How well do first-principles methods describe C4H16N10O6S (P-1)?

Volume. Calculations give 8.62 Å³/atom with r2SCAN+rVV10. Experiment gives 8.96 Å³/atom (120 K, diffraction).